CdZnTe2 in P-4m2 by PBE0 => computed energy band gap 2.51 eV
KYS2 in R-3m, -1.5% biaxial strain in the (0001) plane by HSE06@PBE => computed energy band gap 3.24 eV [experiment: KYS2 (R-3m): band gap 4.01 eV (doped, band edge in photoluminescence excitation)]
C<sub>3</sub>Si<sub>2</sub>Ti in I-4m2, +1% (001) biaxial strain by HSE06 => computed energy band gap 1.68 eV
CTiW in R3m by PW91 => computed energy band gap 0.00 eV